Calculated properties

formula, space group, observed, theory, remark, E_f [eV per atom]
tetragonal AgCuInGaTe₄, I4̄, -, r2SCAN+rVV10+SOC, -, -0.3
HfPdGe, P-6m2, -, HSE06, doubtful: it includes the strain energy of another functional's geometry, -0.9
orthorhombic AuSn₂, Pnnm, AuSn2 (Pbca): formation enthalpy = -42.61 kJ/mol (solution calorimetry), LDA, doubtful: it includes the strain energy of another functional's geometry, -0.2
cubic Ti₂PdAu, Fm3̄m, -, WC, -, -0.4
tetragonal TiNbAl₂, P4/mmm, -, r2SCAN+rVV10, -, -0.4
monoclinic RbPCl₆, C2/m, -, AM05, -, -0.9
orthorhombic YSc₄GaN₆, Pmmm, -, LAK, doubtful: it includes the strain energy of another functional's geometry, -1.7
tetragonal ZrTaNbRu₃, P4mm, -, vdW-DF-C09, doubtful: it includes the strain energy of another functional's geometry, -0.4
tetragonal LaRuIrGa₂, I4̄m2, -, PBEsol, -, -0.6
tetragonal LaLu₂Cu, P4mm, -, HSE06, -, -0.1
monoclinic Au₂SnCuIn₂, C2, -, r2SCAN-L, doubtful: it includes the strain energy of another functional's geometry, 0.0
Rb3YI6, R-3, -, AM05, doubtful: it includes the strain energy of another functional's geometry, -1.6